DFT results

LaIn2N3 in P-3m1 was studied in r2SCAN, where its elastic constant C33 equals 280.9 GPa and its elastic constant C44 equals 63.75 GPa.
Within LDA, LaPdGa3 in I-4m2 is found to have a volume of 19 Å³ per atom.
Ba3Ru2O7 in I4/mmm (+2% uniaxial strain along [001]) was studied in MACE-MPA-0 (machine-learned potential), where its volume equals 15 Å³ per atom.
Within PBEsol, PtIrGe2 in Pmc21 is found to have a density of states within about 0.2 eV of the Fermi level of 0.158 states/eV per atom.
ordered Mg0.25Zn0.75Se in Cm, monoclinic was studied in HSEsol, where its calculated smallest direct gap equals 2.547 eV.
Within r2SCAN, WMoAl10 in P312 is found to have a density of states within about 0.4 eV of the Fermi level of 0.177 states/eV per atom.
Cu3Au-type Ni3Pt was studied in PBEsol, where its density of states within about 0.2 eV of the Fermi level equals 1.628 states/eV per atom, its spin polarisation near the Fermi level equals -64.36 %, its shear modulus (Hill average) equals 102.4 GPa, its Young's modulus (Hill average) equals 268.4 GPa, its elastic constant C11 equals 319.9 GPa and its elastic constant C12 equals 194.3 GPa.
Within LDA, In3P2Sb in P3m1, trigonal is found to have a volume of 28 Å³ per atom.
gallium(III) phosphate (GaPO4) in I-4, tetragonal was studied in PBE, where its volume equals 16 Å³ per atom. When GaPO4 (P3121) is measured, the volume is 12.74 Å³/atom (293 K, diffraction).
Within PBEsol, tetragonal strontium titanium oxide (remark: doubtful: it includes the strain energy of another functional's geometry) is found to have a formation energy of -3.2 eV per atom. Experimentally, SrTiO3 (perovskite, Pm-3m) has a formation enthalpy of -3.427 eV/atom (galvanic cell measurements).
LaScAl2O6 in P4/mmm was studied in PBE, where its volume equals 10 Å³ per atom.
Within LDA, a two-dimensional structure of ordered ScSbSe0.5STe1.5 is found to have a calculated smallest direct gap of 1.291 eV.
Within SevenNet-0+D3(BJ) (machine-learned potential), ordered Hf0.5Zr0.25Ti0.25O2 in Pm, monoclinic (+1.5% (010) biaxial strain) is found to have a volume of 11 Å³ per atom.
Within PBE, TiNb2N3 in I4/mmm is found to have a volume of 10 Å³ per atom.
Within revPBE, barium yttrium niobate (Ba2YNbO6) in P4/mmm, tetragonal (P4/mmm chemical order, 67% hetero-pairs) is found to have an energy relative to the Fm-3m order of 35.84 meV/atom.
FeSi-type RuSi in P213 was studied in PBEsol, where its calculated band gap equals 0.2 eV. Experimentally, it has a band gap of 0.26 eV (electrical transport).
Within r2SCAN, RuCoPtSi6 in P3m1, trigonal is found to have a density of states within about 0.2 eV of the Fermi level of 0.331 states/eV per atom.
PbF2 in Fm-3m (+1.5% biaxial strain in the (111) plane) was studied in PBE, where its calculated smallest direct gap equals 4.561 eV. When unstrained PbF2 (cubic, Fm-3m) is measured, the band gap is 5.0 eV.
ordered InSe0.5S0.5 in R3m, rhombohedral ([0001] axis strained uniaxially by -0.75%) was studied in HSE06@PBE, where its calculated smallest direct gap equals 1.047 eV.
Within rSCAN, WRu2Co in P4/mmm is found to have a volume of 13 Å³ per atom.
VSnPtSe6 in P3m1, trigonal ([11-20] axis strained uniaxially by +1.5%) was studied in r2SCAN+rVV10, where its net magnetic moment equals 0.1 μB per atom.
RbC8 in P6/mmm was studied in PBE (remark: doubtful), where its lattice constant c equals 5.833 Å.
bismuth diselenide (BiSe2) in Pa-3, cubic was studied in PBE (remark: doubtful: it includes the strain energy of another functional's geometry), where its formation energy equals -0.1 eV per atom.
ordered InAl0.5Ga0.5O3 in R-3, rhombohedral (under 15 GPa) was studied in PBEsol, where its mean electron effective mass equals 0.24 electron masses.
CaMgCd2Cl8 in P2/m, monoclinic was studied in PBE+D3(BJ), where its volume equals 25 Å³ per atom.
Within GFN1-xTB (tight binding), ordered In0.5Al0.5P in P-4m2, tetragonal (-1% (001) biaxial strain) is found to have a volume of 24 Å³ per atom.
Within revPBE, MgCNi3 in Pm-3m, cubic is found to have a formation energy of -0.2 eV per atom.
ordered Hf0.25Zr0.25Ti0.5N in C2/m, monoclinic was studied in HSEsol, where its calculated band gap equals 0.0 eV.
Within r2SCAN, Cs2TiPCl in P-6m2, hexagonal is found to have a volume of 37 Å³ per atom.
Pb3Fe2Si4O14 in P321, trigonal was studied in r2SCAN, where its net magnetic moment equals 0.0 μB per atom.
Within PBEsol, LaLuAl2O6 in P4/mmm, tetragonal is found to have a volume of 10 Å³ per atom.
Within PET-OMat-S (machine-learned potential), YPb3 in Pm-3m, cubic (with the lattice vectors of CaPb3) (remark: without LO-TO splitting) is found to have a highest zone-center phonon frequency of 101 cm⁻¹.